Simulation summary

Task: estimate the PBE+D3 result for LuGaAl2O6 (space group R3) (-1.2% biaxial strain in the (10-10) plane).
Answer: computed minimum direct band gap 3.861 eV

Q: What does DFT-PBE give for TaNbMo3 (space group R3m) (+2.4% uniaxial strain along [1-100])?
A: The average transverse strain is -0.811 %.

Task: estimate the DFT-r2SCAN result for In3NPAs (space group P3m1).
Answer: N(E) within ~0.2 eV of EF 0.110 states/eV per atom

Q: What does DFT-PBEsol give for NbCoSn (space group F-43m) (-1.5% biaxial strain in the (001) plane)?
A: The lowest optical phonon frequency at Γ (imaginary shown as negative) is 205.3 1/cm.

Task: estimate the DFT (LDA) result for tetragonal RbYCr₂O₆ (space group P4/mmm, tetragonal).
Answer: DOS at the Fermi level 0.415 states/eV per atom, spin polarisation near the Fermi level 96.08 % and max. atomic spin moment ms 1.865 μ_B

Q: What does PET-OMAD-S+D3(BJ) (machine-learned potential) give for hexagonal AlBNP (space group P6̄m2, hexagonal)?
A: The E_form is -0.43 eV/atom.

Task: estimate the DFT-HSE06 result for a 2D sheet of MoPtS₄ (remark: doubtful: this k-mesh is coarse for a metal).
Answer: electron work function 5.60 eV

Q: What does SCAN give for orthorhombic CaPbSn₂O₆ (space group Pmm2, orthorhombic)?
A: The computed minimum direct band gap is 2.875 eV.

Q: What does DFT-PBEsol give for tetragonal ordered CsCl₀.₅Br₀.₅ (space group P4/mmm, tetragonal) (+3% (001) biaxial strain, out-of-plane dimension fixed)?
A: The hole effective mass (harmonic mean over directions) is 1.079 m0, the ΔE vs. the undeformed cell is 7.832 meV/atom and the avg. in-plane stress (+ = tension) is 1.099 GPa.

Q: What does PET-OMAD-S (machine-learned potential) give for tetragonal Li₄SrSe₂Br₂ (space group P4/mmm, tetragonal) (remark: without LO-TO splitting)?
A: The top zone-centre optical mode is 459 1/cm.

Q: What does GFN1-xTB (tight binding) give for trigonal ordered Si₀.₅Ge₀.₅ (space group P3m1, trigonal) (+2% (101̄0) biaxial strain, out-of-plane dimension fixed)?
A: The lowest optical phonon frequency at Γ (imaginary shown as negative) is 58.31 1/cm.

Q: What does MACE-MPA-0 (machine-learned potential) give for W3P (space group I-42m)?
A: The average volume per atom is 14.6 Å³ per atom.

Q: What does DFT-PBEsol give for PtNiGe2 (space group Pmc21) (+1% uniaxial strain along [001])?
A: The N(E) within ~0.2 eV of EF is 0.305 states/eV per atom.

Q: What does DFT (LDA) give for rhombohedral TiFeCl₆ (space group R3, rhombohedral)?
A: The magnetization M is 0.50 μB per atom.

Q: What does DFT-PBEsol give for cubic CSiO₄ (space group F4̄3m, cubic)?
A: The G_VRH is 70.81 GPa, the modulus of elasticity (Hill average) is 188.3 GPa, the C11 is 240.2 GPa, the C12 is 156.5 GPa and the C44 is 100.7 GPa.

Task: estimate the rev-vdW-DF2 result for monoclinic SnCdSSe (space group Pm, monoclinic) (+3% (001) biaxial strain, out-of-plane dimension fixed).
Answer: avg. NN distance rNN 2.694 angstrom, distance from sulfur to the closest atom in its first coordination shell 2.635 angstrom and longest S–X distance (X = first-shell neighbor) 3.322 angstrom

Q: What does optB88-vdW give for rhombohedral Mn₃SnN (space group R3̄m, rhombohedral) (ε_biax = +1.6% in the (0001) plane)?
A: The N(E) within ~0.4 eV of EF is 0.731 states/eV per atom and the max. atomic spin moment ms is 2.614 μ_B.
In the lab, unstrained Mn3SnN (T1 tetragonal (c/a > 1)) shows an ordered moment of 3.5 μB (for Mn, Mn(III) site, approximate, preliminary data, neutron diffraction).

Task: estimate the DFT-PBEsol result for monoclinic ordered In₀.₄Ga₀.₄Al₀.₂P (space group Cm, monoclinic) (ε_biax = -2% in the (010) plane).
Answer: unit-cell edge length a 12.91 angstrom, cell length b 4.022 angstrom, c-axis lattice parameter 9.531 angstrom, crystal density 4.247 g cm⁻³, avg. NN distance rNN 2.362 angstrom and distance from phosphorus to the closest atom in its first coordination shell 2.317 angstrom

Task: estimate the PET-MAD-S 1.6 (machine-learned potential) result for orthorhombic BaO₂ (space group Pnma, orthorhombic) (at 1.5 gigapascals).
Answer: average volume per atom 16.2 Å³ per atom
Experiment gives BaO2 (I4/mmm) at ambient pressure a volume of 16.33 Å³/atom (diffraction).

Task: estimate the DFT (LDA) result for hexagonal KCdCO₃F (space group P6̄m2, hexagonal) (remark: doubtful).
Answer: hole effective mass (harmonic mean over directions) 6.054 m0

Task: estimate the DFT-PBEsol result for monoclinic YAl₄N₅ (space group C2/m, monoclinic).
Answer: polycrystalline transverse sound velocity 5.305 km/s and Debye temperature from elastic wave velocities 819.9 K

Task: estimate the DFT-PBEsol result for orthorhombic Mn₃Ni₂AgP₃ (space group Amm2, orthorhombic) (ε_biax = -0.8% in the (001) plane).
Answer: longest Ag–X distance (X = first-shell neighbor) 2.850 angstrom and strain perpendicular to the (001) plane 1.078 %

Q: What does DFT (LDA) give for 1T-SnSe₂ (space group P3̄m1, trigonal)?
A: The C33 is 30.54 GPa, the C44 is 11.51 GPa and the ν (Hill average) is 0.268.

Task: estimate the PBE+D3(BJ) result for WSSe (space group P3m1).
Answer: crystal density 8.780 g cm⁻³, avg. NN distance rNN 2.462 angstrom, unit-cell edge length a 3.215 angstrom, c-axis lattice parameter 24.92 angstrom and mean W-site bond distance (CN = 6) 2.472 angstrom

Q: What does PW91 give for monoclinic ordered Cd₀.₅Hg₀.₅S₀.₂₅Te₀.₇₅ (space group Pm, monoclinic) (remark: doubtful)?
A: The G_VRH is 12.15 GPa, the modulus of elasticity (Hill average) is 33.09 GPa, the ν (Hill average) is 0.362, the isotropic aggregate VP is 2.964 km/s, the polycrystalline transverse sound velocity is 1.380 km/s and the Debye temperature from elastic wave velocities is 143.0 K.

Q: What does WC give for collapsed tetragonal CaFe2As2 (space group I4/mmm)?
A: The computed band gap Eg is 0.00 eV.

Q: What does DFT-r2SCAN give for cubic RbNiF₃?
A: The average volume per atom is 13.4 Å³ per atom.
As measured, RbNiF3 (P63/mmc) has a volume of 14.09 Å³/atom (diffraction).

Task: estimate the revPBE result for rhombohedral ScInO₃ (space group R32, rhombohedral).
Answer: effective mass of electrons 0.36 m0

Task: estimate the r²SCAN+rVV10 result for rhombohedral Zr₃Si₃N₈ (space group R3, rhombohedral).
Answer: computed band gap Eg 2.89 eV

Task: estimate the DFT (LDA) result for cubic Ti (space group Im3̄m, cubic) (at 5 gigapascals).
Answer: computed band gap Eg 0.00 eV
Measurements on Ti (β (bcc), Im-3m) at ambient pressure find a band gap of 0 eV (metallic, no gap).

Q: What does DFT-PBE give for hexagonal InGa₂Sb₃ (space group P6₃mc, hexagonal)?
A: The average volume per atom is 32.2 Å³ per atom.

Task: estimate the PBE+D3(BJ) result for orthorhombic PdSbI (space group Pca2₁, orthorhombic) (-4.5% (001) biaxial strain, out-of-plane dimension fixed).
Answer: computed band gap Eg 0.00 eV